Simulation summary

MgNb4Se8 [F-43m] by HSE06 -> calculated electronic band gap 0.7 eV
HgPd3Au4Po4Te6 [C2/m] by r2SCAN -> calculated electronic band gap 0.0 eV
Ra<sub>3</sub>Ac(BO<sub>3</sub>)<sub>3</sub> [R-3, no. 148] by r2SCAN -> calculated electronic band gap 4.5 eV
LiCd<sub>5</sub>As<sub>3</sub>Se [Ibca, no. 73] by HSE06 -> calculated electronic band gap 0.5 eV
RbInBr<sub>2</sub> [Pnma, no. 62] by HSE06+D3 -> calculated electronic band gap 1.5 eV
HgCd<sub>2</sub>SeS<sub>2</sub> [I-4m2, no. 119] by r2SCAN+rVV10 -> calculated electronic band gap 0.7 eV
Ga<sub>3</sub>Al<sub>3</sub>O<sub>8</sub> [P-1, no. 2] by HSE06 -> calculated electronic band gap 4.6 eV
HfGeSe<sub>3</sub> [R3m, no. 160] by HSE06 -> calculated electronic band gap 0.0 eV
LiTlMg6O8 [Fm-3m] by HSE06 -> calculated electronic band gap 3.8 eV
Rb<sub>2</sub>CuNbTe<sub>4</sub> [Pca2<sub>1</sub>, no. 29] by HSE06 -> calculated electronic band gap 1.8 eV
zirconium dioxide [Pbca, no. 61] by HSE06 with spin-orbit coupling -> calculated electronic band gap 5.4 eV [experiment: ZrO2 (P21/c): band gap = 5.5 eV]
SrCeV2O8 [P21/c] by r2SCAN+U -> calculated electronic band gap 1.6 eV